DFT results

| formula | symmetry | system | method | remark | result | experimental value |
|---|---|---|---|---|---|---|
| C14 TiMn2 | - | - | r²SCAN+rVV10 | in its own antiferromagnetic order | total magnetic moment per atom 0.00 μB per atom | - |
| Sr | Fm-3m | - | PBEsol | - | polycrystalline shear modulus G 7.27 GPa; tensile modulus (isotropic) 18.3 GPa; orientation-averaged Poisson's ratio 0.258; elastic stiffness coefficient c11 15.5 GPa; elastic stiffness coefficient c12 11.2 GPa; elastic stiffness coefficient c13 11.2 GPa | shear modulus 6.08 GPa (fcc, 298 K, annealed), Young's modulus 15.6 GPa, Poisson's ratio 0.284, C11 14.7 GPa (single crystal, 298 K), C12 9.9 GPa (single crystal, 298 K) |
| CsDyZnTe3 | Cmcm | - | BEEF-vdW | - | formation energy -1.12 eV atom⁻¹ | - |
| δ-CsPbI3 | Pnma | - | r2SCAN | - | lattice parameter a 10.675 angstrom; cell length b 4.851 angstrom; lattice parameter c 18.028 angstrom | a = 10.45, b = 4.796, c = 17.76 Å (single crystal, 295 K, single-crystal X-ray diffraction, on the paper's own axes) |
| eulytite (Bi4Si3O12) | - | - | HSE06 | - | electronic part of the relative permittivity (εel) 3.68 | - |
| MgCu2-type ScAl2 | - | - | revPBE | - | lattice parameter a 7.633 angstrom | a = 7.58 Å (Cu2Mg type) |
| B2 LaMg | Pm-3m, #221 | - | BEEF-vdW | - | formation energy -0.12 eV atom⁻¹ | formation enthalpy -24.3 kJ/mol, or -0.126 eV/atom (298 K) |
| α-Na2IrO3 | - | - | MS2 | - | local spin moment on Ir 0.46 μB | ordered moment 0.22 μB (single crystal, for Ir, single-crystal neutron diffraction) |
| EuIrGe3 | I4mm, #107 | - | HSEsol | - | bulk elastic modulus 107 GPa | bulk modulus 100 GPa (powder, 295 K, synchrotron XRD to 38 GPa in neon) |
| Cs2Hg3S4 | Ibam, #72 | - | r²SCAN0 | - | lattice parameter a 6.316 angstrom; cell length b 11.691 angstrom; lattice parameter c 14.536 angstrom | a = 6.278, b = 11.601, c = 14.431 Å (293 K, diffraction, on the paper's own axes) |
| Cu3Au-type PdAu3 | - | - | revPBE+D3 | - | formation energy -0.08 eV atom⁻¹ | PdAu3 (alloy, Fm-3m): formation enthalpy -32 kJ/mol (298 K, direct reaction calorimetry) |
| LiEuPSe4 | Ama2, #40 | - | r²SCANh | - | volume per atom 26.2 Å³/atom | - |
| AuIn2 | Fm-3m | - | SCAN | - | longitudinal velocity of sound 3.43 km/s; transverse sound velocity 1.64 km/s; T_Debye 194 K | Debye temperature 187 K (CaF2 type, calorimetric, from 1.4-4.2 K heat capacity, low-temperature calorimetry) |
| rock-salt LaP | - | - | PBEsol | - | formation energy -1.56 eV atom⁻¹ | formation enthalpy -72.2 kcal/mol (NaCl type) |
| BaCuB2O5 | C2 | - | RPBE | - | static εr 11.1 | static permittivity 7.3 (ceramic, microwave frequency) |
| orthorhombic Ta3N5 | - | using the r²SCAN-relaxed structure | G₀W₀@r²SCAN | - | theoretical energy gap 2.26 eV | - |
| Nowotny chimney-ladder Mn15Si26 | - | - | rev-vdW-DF2 | - | formation energy -0.42 eV atom⁻¹ | - |
| cubic BaZrO3 | Pm-3m, #221 | - | r²SCAN+D4 | - | static εr 53.3 | static permittivity 43 (ceramic, at 1 MHz) |
| Cu2MgSiS4 | Pmn21 | on the r2SCAN structure | an optimally tuned hybrid with spin-orbit coupling | - | theoretical energy gap 3.44 eV | band gap 3.2 eV (orthorhombic) |
| Mg3Al2Si3O12 | Ia-3d | - | optB88-vdW | - | bulk elastic modulus 164 GPa | bulk modulus 175 GPa (garnet, 298 K, adiabatic) |
| beta-MnS | F-43m | - | vdW-DF-cx | without LO-TO splitting | ω_max(Γ) 300 1/cm | MnS (rock salt, Fm-3m): highest zone-centre phonon 185 cm⁻¹ (infrared reflectance) |
| AlB2-type CrB2 | - | - | PBEsol | - | longitudinal velocity of sound 9.93 km/s; transverse sound velocity 6.01 km/s; T_Debye 1005 K | Debye temperature 545 K (calorimetric, low-temperature specific heat) |
| Cs5P5Se12 | P-4, #81 | - | revTPSS | - | formation energy -0.67 eV atom⁻¹ | - |
| paratellurite (TeO2) | - | using the r²SCAN-relaxed structure | G₀W₀@r²SCAN, plus r²SCAN's shift by spin-orbit coupling | - | theoretical energy gap 4.50 eV | optical gap 3.5 eV |